Formula  Space group  Case  measured  Theory  Average volume per atom [Å³/atom]
SiC  I-4m2, #119  -  SiC (R3m): volume = 10.36 Å³/atom (diffraction)  DFT-r2SCAN  10.7
zinc-blende SnGe  -  (001) biaxial strain, ε = +3%  -  RPBE  32.1
GaScO3  C2/m, #12  -  -  PET-OMat-S+D3(BJ) (machine-learned potential)  11.9
ZnPbSSe  P3m1, #156  -  -  MACE-MPA-0 (machine-learned potential)  28.4
GdBa  Pm-3m, #221  -  -  DFT (LDA)  38.6
CoNiSi4  R-3m  +1% biaxial strain in the (10-10) plane  -  CHGNet 0.3.0 (machine-learned potential)  13.1
Al4PAs2Sb  Pmm2, #25  -  -  GFN1-xTB (tight binding)  22.3
MgSiPAs  R3m, #160  -  -  PET-MAD-S 1.6 (machine-learned potential)  22.6
cubic TaKO3  -  (111) biaxial strain, ε = +0.8%  unstrained TaKO3 (Pm-3m): volume = 12.69 Å³/atom (298 K, diffraction)  MACE-MPA-0 (machine-learned potential)  13.2
SiGe  P3m1  -  -  rVV10  22.3
Ge2SnSiO8  P1  -2.25% biaxial strain in the (001) plane  -  MACE-MPA-0 (machine-learned potential)  17.4
Pb2TiRuO6  I4/m  -  -  DFT-r2SCAN  12.2